* Co4B3 (C2/c): PET-OMat-S (machine-learned potential) shear modulus (Hill average) 95.97 GPa, Young's modulus (Hill average) 256.4 GPa, Poisson's ratio (Hill average) 0.336, longitudinal speed of sound in a polycrystal 7.104 km/s, transverse speed of sound in a polycrystal 3.532 km/s, elastic Debye temperature 583.5 K
* HfTiS4 (Cmmm): MACE-MPA-0 (machine-learned potential) shear modulus (Hill average) 28.84 GPa, Young's modulus (Hill average) 77.57 GPa, Poisson's ratio (Hill average) 0.345, longitudinal speed of sound in a polycrystal 5.118 km/s, transverse speed of sound in a polycrystal 2.490 km/s, elastic Debye temperature 301.4 K
* zinc-blende ZnSe (F-43m): MACE-MPA-0+D3(BJ) (machine-learned potential) shear modulus (Hill average) 26.61 GPa, Young's modulus (Hill average) 70.26 GPa, elastic constant C11 85.12 GPa, elastic constant C12 55.22 GPa, elastic constant C44 39.13 GPa, Poisson's ratio (Hill average) 0.320 [experiment: shear modulus 28.5 GPa (polycrystal), Young's modulus 68.9 GPa, C11 80.96 GPa (cubic, single crystal, 298 K, constant E), C12 48.81 GPa (single crystal), C44 44.05 GPa (cubic, single crystal, 298 K, constant E), Poisson's ratio 0.29]
* Fe2GeSi (P-6m2): MACE-MPA-0 (machine-learned potential) shear modulus (Hill average) 90.42 GPa, Young's modulus (Hill average) 227.2 GPa, elastic constant C11 289.9 GPa, elastic constant C12 112.7 GPa, elastic constant C13 76.04 GPa, elastic constant C33 291.4 GPa
* Sb2SeTe2 (R3m): PBE+D3(BJ) shear modulus (Hill average) 26.35 GPa, Young's modulus (Hill average) 65.43 GPa, elastic constant C11 85.44 GPa, elastic constant C12 22.89 GPa, elastic constant C13 28.99 GPa
* InB3Sb4 (P-43m): vdW-DF-cx (remark: doubtful) shear modulus (Hill average) 41.07 GPa, Young's modulus (Hill average) 104.8 GPa, elastic constant C11 122.5 GPa, elastic constant C12 55.60 GPa, elastic constant C44 47.12 GPa, Poisson's ratio (Hill average) 0.276
* MgPb3 (Pm-3m): PET-OMat-S (machine-learned potential) shear modulus (Hill average) 8.73 GPa, Young's modulus (Hill average) 24.39 GPa, elastic constant C11 48.10 GPa, elastic constant C12 35.61 GPa, elastic constant C44 10.92 GPa
* ZrMoN2 (P-3m1): MACE-MPA-0 (machine-learned potential) shear modulus (Hill average) 110.0 GPa, Young's modulus (Hill average) 291.1 GPa, elastic constant C11 376.1 GPa, elastic constant C12 178.9 GPa, elastic constant C13 224.6 GPa, elastic constant C33 501.1 GPa
* B2 ZrRu: MACE-MPA-0 (machine-learned potential) shear modulus (Hill average) 73.69 GPa, Young's modulus (Hill average) 195.9 GPa, elastic constant C11 334.7 GPa, elastic constant C12 118.9 GPa, elastic constant C44 56.85 GPa
* Al5P3As2 (R3m): GFN1-xTB (tight binding) shear modulus (Hill average) 34.16 GPa, Young's modulus (Hill average) 87.93 GPa, elastic constant C11 122.7 GPa, elastic constant C12 46.67 GPa, elastic constant C13 37.79 GPa, elastic constant C33 130.1 GPa
* In2PN (P-4m2): PBE shear modulus (Hill average) 35.67 GPa, Young's modulus (Hill average) 93.40 GPa, elastic constant C11 141.8 GPa, elastic constant C12 39.84 GPa, elastic constant C13 65.29 GPa, elastic constant C33 109.7 GPa
* zinc-blende SiGe (F-43m): LDA shear modulus (Hill average) 62.25 GPa, Young's modulus (Hill average) 150.4 GPa, elastic constant C11 148.4 GPa, elastic constant C12 54.49 GPa, elastic constant C44 75.16 GPa
* Zr2As3NS12 (Pm): PET-MAD-S 1.6 (machine-learned potential) shear modulus (Hill average) 10.54 GPa, Young's modulus (Hill average) 27.16 GPa, Poisson's ratio (Hill average) 0.288, longitudinal speed of sound in a polycrystal 3.464 km/s, transverse speed of sound in a polycrystal 1.889 km/s, elastic Debye temperature 214.0 K
* Sr2PdWO6 (Fm-3m): PET-OMat-S (machine-learned potential) shear modulus (Hill average) 51.09 GPa, Young's modulus (Hill average) 135.2 GPa, elastic constant C11 238.4 GPa, elastic constant C12 71.83 GPa, elastic constant C44 36.44 GPa, Poisson's ratio (Hill average) 0.323
* Lu2Ru3Fe3Si4 (P2/m): PET-OMat-S (machine-learned potential) shear modulus (Hill average) 86.65 GPa, Young's modulus (Hill average) 220.2 GPa
* Zn3STe2 (P3m1): PET-OMat-S (machine-learned potential) shear modulus (Hill average) 23.93 GPa, Young's modulus (Hill average) 61.57 GPa, elastic constant C11 84.68 GPa, elastic constant C12 32.63 GPa, elastic constant C13 25.27 GPa, elastic constant C33 97.22 GPa
* Ga6N5P (Cm): PET-MAD-S 1.6 (machine-learned potential) shear modulus (Hill average) 89.15 GPa, Young's modulus (Hill average) 225.7 GPa
* spinel magnesium cobaltite, started as I41/amd: PBE shear modulus (Hill average) 72.70 GPa, Young's modulus (Hill average) 193.7 GPa, energy relative to the Pmmn structure -70.02 meV/atom, Poisson's ratio (Hill average) 0.332, longitudinal speed of sound in a polycrystal 7.583 km/s
* InGa3Al2P6 (P-4m2): GFN1-xTB (tight binding) shear modulus (Hill average) 35.17 GPa, Young's modulus (Hill average) 90.65 GPa, elastic constant C11 122.2 GPa, elastic constant C12 36.42 GPa, elastic constant C13 55.68 GPa, elastic constant C33 103.7 GPa
* wurtzite GaN (P63mc): LDA shear modulus (Hill average) 113.2 GPa, Young's modulus (Hill average) 286.4 GPa, elastic constant C11 366.5 GPa, elastic constant C12 138.4 GPa, elastic constant C13 101.0 GPa [experiment: shear modulus 123 GPa (isotropic average of measured elastic constants), Young's modulus 305 GPa (hexagonal, Voigt average of measured single-crystal stiffnesses), C11 390 GPa (single crystal, 300 K), C12 141 GPa (wurtzite, 300 K), C13 106 GPa (wurtzite, single crystal, bulk)]
* Al5N4As (I-4): PET-MAD-S 1.6+D3(BJ) (machine-learned potential) shear modulus (Hill average) 100.7 GPa, Young's modulus (Hill average) 252.3 GPa, elastic constant C11 278.0 GPa, elastic constant C12 98.78 GPa, elastic constant C13 130.7 GPa, elastic constant C33 256.2 GPa
* Li2ZnMnO4 (P-6m2): PET-OMat-S (machine-learned potential) shear modulus (Hill average) 36.32 GPa, Young's modulus (Hill average) 97.34 GPa, elastic constant C11 140.7 GPa, elastic constant C12 101.9 GPa, elastic constant C13 64.62 GPa, elastic constant C33 169.1 GPa
* RuCoAl2 (P4/mmm): SevenNet-0 (machine-learned potential) shear modulus (Hill average) 55.79 GPa, Young's modulus (Hill average) 152.7 GPa, elastic constant C11 253.3 GPa, elastic constant C12 169.6 GPa, elastic constant C13 168.2 GPa, elastic constant C33 231.5 GPa
* Li4AgF5 (R-3m): PET-MAD-S 1.6 (machine-learned potential) shear modulus (Hill average) 17.63 GPa, Young's modulus (Hill average) 49.00 GPa, elastic constant C11 131.8 GPa, elastic constant C12 47.32 GPa, elastic constant C13 36.41 GPa, elastic constant C33 163.3 GPa